When rutile nickel fluoride in P4₂/mnm, No. 136 is calculated with DFT (PBE), the shear modulus (Hill average) is 39.87 GPa, the Young's modulus (Hill average) is 106.6 GPa, the largest spin moment on one atom is 1.655 μB, the Poisson's ratio (Hill average) is 0.337 and the longitudinal speed of sound in a polycrystal is 5.905 km/s. Experiment gives it a shear modulus of 45.9 GPa (rutile, 300 K, Hill average from single-crystal elastic constants, ultrasonic pulse), an ordered moment of 1.99 μB (for Ni, at a low temperature), a Poisson's ratio of 0.331 (rutile, 300 K, Hill average from single-crystal elastic constants, ultrasonic pulse) and a longitudinal speed of sound of 6.147 km/s (rutile, 300 K, isotropic Hill average from single-crystal elastic constants, ultrasonic pulse).
We ran DFT (PBEsol) on GaPb₂SbO₆ in P4/mmm, No. 123 and found that its hole mass (harmonic mean over directions) is 0.775 m_e.
We ran revPBE on Hf2TiC3 in P-3m1 and found that its calculated band gap is 0.00 eV.
When GaIn₂P₂As in P-3m1, No. 164 is calculated with PET-MAD-S 1.6 (machine-learned potential), the lowest optical phonon at the zone centre (negative if imaginary) is 56.81 cm⁻¹.
When a 2D form of TiSSe (on the lattice of SnSSe) is calculated with DFT (PBE) (remark: doubtful), the ionization potential is 5.97 eV.
We ran MACE-MPA-0 (machine-learned potential) on CuCo in P3m1, No. 156 (+1.5% biaxial strain in the (0001) plane) and found that its volume is 11.7 Å³ per atom.
When δ-niobium nitride is calculated with revPBE, the density of states within about 0.2 eV of the Fermi level is 0.477 states/eV per atom.
When Mo₂W₅ in Fmmm, No. 69 (+1.5% biaxial strain in the (100) plane) is calculated with DFT (PBE), the density of states within about 0.2 eV of the Fermi level is 0.508 states/eV per atom, the energy relative to the unstrained cell is 12.82 meV/atom and the mean in-plane stress, positive in tension is 8.283 GPa.